Task: estimate the revTPSS result for Ag₅CuSn₂ (Pmm2).
Answer: electronic density of states near the Fermi level (within about 0.2 eV) 0.264 states/eV per atom

Task: estimate the rSCAN result for YGaAl4N6 (Cm) (on the lattice of ScGaAl4N6) (remark: doubtful).
Answer: hole effective mass (harmonic mean over directions) 2.575 m₀

Q: What does MACE-MPA-0 (machine-learned potential) give for a sheet of MgI2?
A: The lowest ω_opt(Γ) (< 0 if imaginary) is 59.53 1/cm.

Q: What does GFN1-xTB (tight binding) give for 4H-SiC (-2.4% [0001] uniaxial strain, lateral dimensions fixed)?
A: The E_strained − E_unstrained is 9.570 meV/atom and the uniaxial stress (tension positive) is -11.50 GPa.

In the lab, GeO2 (P42/mnm) shows a volume of 9.22 Å³/atom (diffraction).
Task: estimate the MACE-MPA-0 (machine-learned potential) result for GeO₂ (C222₁).
Answer: volume 17.3 Å³ per atom

Task: estimate the DFT (LDA) result for 1T-TaSe₂ (-0.75% isotropic strain within the (0001) plane).
Answer: lowest ω_opt(Γ) (< 0 if imaginary) 159.5 1/cm

Task: estimate the DFT-PBEsol result for YTaO₄ (P4̄m2) (2.5 GPa).
Answer: dilatation ΔV/V -1.294 %

Task: estimate the PET-OMat-S (machine-learned potential) result for Ru₃Ir₂NiCu₂ (C222) (remark: without LO-TO splitting).
Answer: maximum zone-center phonon frequency (no LO-TO splitting) 240 1/cm

Q: What does DFT-PBE give for Mg₂WGeO₆ (R3) (remark: doubtful)?
A: The hole effective mass (harmonic mean over directions) is 1.584 m₀.

Task: estimate the TPSS result for NiSi2 (Fm-3m).
Answer: electronic density of states near the Fermi level (within about 0.2 eV) 0.304 states/eV per atom and average v_F 6.513 10⁵ m/s

Task: estimate the DFT-PBEsol result for NbVO₄ (Cmmm) (+1.5% [001] uniaxial strain).
Answer: electronic density of states near the Fermi level (within about 0.2 eV) 0.622 states/eV per atom, spin polarization P close to the Fermi level 85.03 %, maximum local spin moment 1.535 Bohr magnetons, E_strained − E_unstrained 2.033 meV/atom and uniaxial stress (tension positive) 3.626 GPa

Q: What does DFT-PBEsol give for LaYAl2O6 (P4/mmm) (at 20 GPa)?
A: The volume is 9.5 Å³ per atom.

Q: What does PBE+D3(BJ) give for AuAlCl₄ (C2/m) (3 GPa)?
A: The longest Al–neighbour distance in the first coordination sphere is 2.343 Å and the dilatation ΔV/V is -11.77 %.

Task: estimate the DFT-HSE06 result for ordered W₀.₅Mo₀.₅O₃ (Amm2) (shear strain of +1.12% between the [010] and [001] directions).
Answer: calculated band gap E_g 2.61 eV

Task: estimate the DFT-PBE result for Al₃P₂As (P3m1) (+1.6% isotropic strain within the (0001) plane).
Answer: low-frequency dielectric constant 11.0

Q: What does DFT-PBEsol give for ScZnInO4 (R3m) (+1.5% biaxial strain in the (0001) plane)?
A: The (0001) out-of-plane strain is -1.325 %.